trigonal Pb3Hf2TiO9 in P3m1, No. 156 / HSE06 hybrid DFT / theoretical band gap: 4.07 eV
wurtzite zinc monoxide in P63mc, No. 186, (10-10)-oriented surface, 8.4 Å thick film / HSE06@PBE / theoretical band gap: 2.68 eV [measured: bulk ZnO (wurtzite, P63mc): band gap = 3.37 eV (bulk)]
YNbO4 in P2/c, (001) surface, 10.5 Å film / HSE06@PBE / theoretical band gap: 5.53 eV [measured: bulk YNbO4 (C2/c): optical gap = 4.3 eV (luminescence excitation spectrum)]
cubic Cs2GeI6 in Fm-3m, No. 225, (111)-oriented surface, 6.5 Å thick film / HSE06+D3(BJ) / theoretical band gap: 0.63 eV
monoclinic CdIn2Se2S2 in C2, No. 5 / DFT (PBEsol) / theoretical band gap: 1.07 eV [measured: CdIn2Se2S2 (phase not stated): band gap = 1.95 eV (298 K)]
2H-aluminum monophosphide / HSE06 hybrid DFT / theoretical band gap: 2.70 eV [measured: AlP (F-43m): band gap = 2.5 eV (300 K)]
hexagonal magnesium telluride in P63mc, No. 186, (10-10)-oriented surface, 12.0 Å thick film / vdW-DF-cx / theoretical band gap: 1.96 eV [measured: bulk MgTe (phase not stated): band gap = 3.49 eV]
half-Heusler ScNiSb in F-43m, No. 216, (110)-oriented surface, 14.9 Å thick film / DFT (PBEsol) (remark: doubtful: the gap is so narrow that the bands may be crossed or inverted) / theoretical band gap: 0.07 eV [measured: bulk ScNiSb (F-43m): band gap = 0.38 eV (Arrhenius fit of resistivity)]